- chalcophanite (ZnMn$_3$O$_7$·3H$_2$O): r²SCAN+U+rVV10 (remark: the magnetic order is undecided) net magnetic moment 0.45 μB per atom
- CuYSi (P6$_3$/mmc, no. 194): the RPA on the volume (on r²SCAN's orbitals) volume by the RPA 18.38 Å³ per atom [lab value: volume = 18.49 Å³/atom (diffraction)]
- GaTi$_3$C$_2$ (P6$_3$/mmc, no. 194), double counting: fixed, bands: r2scan, kelvin: 600: r²SCAN+DMFT at 600 K with a fixed double counting magnetic ions' share of the states at the poorer edge of the gap by DMFT, taken as 0 if there is no gap or a wide band sets it 0.00 %
- InGeTe (R$\bar{3}$m, no. 166): r²SCAN net magnetic moment 0.00 μB per atom
- SnMnSrS$_4$ (Fdd2, no. 43): r²SCAN+rVV10 largest atomic moment 4.18 μB, magnetisation 0.00 T, lead of parallel spins over the best other order -12 meV per magnetic atom
- MnVB$_3$ (Cmcm, no. 63), (111) face: r²SCAN surface energy 2.59 J/m²
- SrCoF6 (R-3m): r²SCAN+U volume 12.2 Å³ per atom
- NaGaS$_2$O$_8$ (C2/m, no. 12): r²SCAN+rVV10 net magnetic moment 0.00 μB per atom
- CuTlSe$_2$ (I$\bar{4}$2d, no. 122): r²SCAN relative energy of the α-NaFeO2-type form 111 meV per atom
- ordered Sr$_2$NI$_{0.5}$Br$_{0.5}$ (R$\bar{3}$m, no. 166): diffusion Monte Carlo on cohesion (with LDA's fixed nodes, against r²SCAN+rVV10) correction by diffusion Monte Carlo to the cohesive energy -0.18 eV per atom
- BaCd2O3 (Pmmn): r²SCAN+rVV10 density 7.18 g/cm³, energy above competing phases 23 meV/atom, cohesive energy 4.07 eV/atom
- orthorhombic silicon(IV) selenide: HSE06 calculated least direct gap 2.86 eV